Simulation summary

We ran r²SCAN+rVV10 on CsSe3S3 (C2/c) and found that its ΔHf is -0.35 eV atom⁻¹. We ran r2SCAN on YRuSi (P4/nmm) and found that its ΔHf is -0.89 eV atom⁻¹. When SnF3 (C2/c) is calculated with r2SCAN, the magnetization M is 0.00 μB per atom. When ZnO (Immm) is calculated with HSE06, the V/N is 13.9 Å³ per atom. Measurements on ZnO (P63mc) find a volume of 11.90 Å³/atom (293 K, diffraction). When Sr4ScAlO6Cl2 (Pmma) is calculated with r²SCAN+rVV10, the ΔHf is -3.32 eV atom⁻¹. We ran HSE06 with spin-orbit coupling on GaBAs2 (I-42d) and found that its computed E_gap is 1.39 eV. When Sc2S3 (P-1) is calculated with r2SCAN, the B0 is 75 GPa. When K2Au (P6_3/mmc) is calculated with r²SCAN+rVV10, the theoretical density is 3.22 g cm⁻³, the ΔE vs. competing phases is 116 meV/atom, the cohesive energy Ec is 1.96 eV atom⁻¹ and the Fermi-level density of states is 0.60 per eV per atom.